First-principles data

DFT (PBE) gives ZrHfO₄ [P2₁/c] (+3.38% shear deformation between [001] and [010]) a hole mass (harmonic mean over directions) of 1.894 m_e.
PET-OMat-S (machine-learned potential) gives Si₈GeCSn₆ [Cm] (uniaxial strain ε = +0.8% along [001]) a volume of 24 Å³/atom.
SevenNet-0 (machine-learned potential) predicts that SnNiAg₂ [Fm3̄m] has a volume of 17 Å³/atom.
GFN1-xTB (tight binding) gives LiMo3S6 [P-3m1] (remark: without LO-TO splitting) a top optical phonon of 386 cm-1.
DFT (PBEsol) predicts that MoWO₆ [Pmm2] (uniaxial strain ε = +0.75% along [001]) has a longest distance from W to its first shell of neighbours of 1.899 Å and a mean transverse strain of -0.117 %.
GFN1-xTB (tight binding) gives Sn₂Ge₃Si₃ [Cm] (uniaxial strain ε = +0.5% along [100]) an energy relative to the unstrained cell of 0.221 meV/atom and a uniaxial stress, positive in tension of 0.485 GPa.
PBE+U predicts that TiMg₂SiO₆ [R3] has a mean electron mass of 2.16 m_e.
DFT (LDA) predicts that AlSn [P-6m2] (remark: without LO-TO splitting) has a top optical phonon of 233 cm-1.
DFT (PBEsol) gives Mn2FeNi3 [Pmmm] (-2% uniaxial strain along [100]) a lattice constant a of 2.383 Å, a lattice constant b of 3.603 Å, a lattice constant c of 7.290 Å, a density of 9.067 g/cm³, a mean distance to the nearest neighbour of 2.383 Å and a shortest distance from Fe to its first shell of neighbours of 2.383 Å.
rev-vdW-DF2 predicts that ZnPtO₂ [P4/nmm] (under biaxial strain of -1.5% in the (001) plane) has an energy relative to the unstrained cell of 9.299 meV/atom and a mean in-plane stress, positive in tension of -7.973 GPa.
DFT (r2SCAN) predicts that ZnHgS₂ [Cm] ((001)-plane biaxial strain: +1.6%, cell clamped out of plane) has a mean electron mass of 0.10 m_e.
PET-OMAD-S+D3(BJ) (machine-learned potential) predicts that Ga8SeS7 [P3m1] has an elastic constant C44 of 13.05 GPa and a Poisson's ratio (Hill average) of 0.244.
rigid-ion Morse (force field) gives Ti₂SrCaO₆ [P4mm] (remark: doubtful) a volume of 12 Å³/atom.
DFT (PBEsol) predicts that GaInN₂ [P3m1] has a volume of 13 Å³/atom.
PET-OMat-S (machine-learned potential) gives Hf5CN4 [R-3m] (remark: without LO-TO splitting) a top optical phonon of 605 cm-1.
DFT (PBEsol) predicts that SnCuO₃ [C2/m] has a density of states within about 0.2 eV of the Fermi level of 0.318 states/eV per atom, a spin polarisation near the Fermi level of -99.66 % and a largest spin moment on one atom of 0.604 μB.
PET-OMat-S (machine-learned potential) predicts that GaLiS₂ [R3̄m] has a bulk modulus of 59 GPa.
hybrid DFT (HSE06) gives a sheet of BiAsSeTe2 (on the lattice of BiSbSeTe2) a computed smallest direct gap of 1.317 eV.
MACE-MPA-0 (machine-learned potential) gives Pt₂AgAsO₄ [Immm] (remark: doubtful: it relaxed to a cell whose proportions differ from the given one's by over 8%) a lowest optical phonon at the zone centre (negative if imaginary) of -220.1 cm⁻¹.
DFT (PBEsol) predicts that Y3Sc3InN7 [R3m] (+1.5% biaxial strain in the (0001) plane, other dimensions held) has a mean distance to the nearest neighbour of 2.347 Å, a shortest distance from In to its first shell of neighbours of 2.359 Å and a longest distance from In to its first shell of neighbours of 2.361 Å.
PET-OMat-S (machine-learned potential) predicts that Zn₅Mg₃O₈ [Pm] (+0.75% shear deformation between [001] and [010]) has an energy relative to the unstrained cell of 0.105 meV/atom and a shear stress of 0.350 GPa.
mBJ predicts that MgSiN2 [P3m1] has a computed smallest direct gap of 2.328 eV. Experiment gives MgSiN2 (Pna21) a smallest direct gap of 6.35 eV (film, optical transmittance).
r2SCAN+rVV10 predicts that ReMoTe₄ [P6̄m2] (pressure: 2 GPa) (remark: doubtful) has a net moment of 0.2 μB/atom.
DFT (PBEsol) gives B2 YZn [Pm-3m] (+2% biaxial strain in the (111) plane) a lattice constant a of 3.555 Å, a density of 5.706 g/cm³, a mean distance to the nearest neighbour of 3.017 Å, a shortest distance from Zn to its first shell of neighbours of 3.017 Å, a longest distance from Zn to its first shell of neighbours of 3.099 Å and a strain normal to the (111) plane of -1.028 %. Experimentally, unstrained YZn (Pm-3m) has a = 3.577 Å.
DFT (PBE) predicts that Hg₂STe [P4/mmm] has a volume of 26 Å³/atom.
HSE06@PBE gives rutile GeO₂ (+1.5% strain along the [001] axis, no transverse cell relaxation) a computed band gap of 3.1 eV. In experiments on unstrained GeO2 (rutile, P42/mnm), the band gap is 4.68 eV.
optB88-vdW gives Si₇Ge₄Sn₃ [Cm] (under biaxial strain of +3.6% in the (010) plane) a volume of 26 Å³/atom.
DFT (PBE) gives NbScO₄ [P4̄m2] (pressure: 2 GPa) a computed smallest direct gap of 2.167 eV. When NbScO4 (monoclinic wolframite-type, P2/c) at ambient pressure is measured, the band gap is 4.8 eV (powder, UV-vis diffuse reflectance).
GW (G0W0 from PBE) predicts that Ge4SSe2Te [Pm] (+1% biaxial strain in the (001) plane) has a computed band gap of 1.0 eV.
DFT (PBEsol) gives SnPbAl₂O₆ [P4/mmm] (remark: doubtful) a density of states within about 0.2 eV of the Fermi level of 0.337 states/eV per atom.
DFT (PBE) predicts that AuIrMn₃Mo₃ [Pm] has an energy of formation of 0.1 eV/atom.
DFT (PBEsol) predicts that Be₃HgS₂Se₂ [P3m1] has a hole mass (harmonic mean over directions) of 0.644 m_e, a shear modulus (Hill average) of 39.92 GPa, a Young's modulus (Hill average) of 101.6 GPa, an elastic constant C11 of 119.6 GPa and an elastic constant C12 of 45.96 GPa.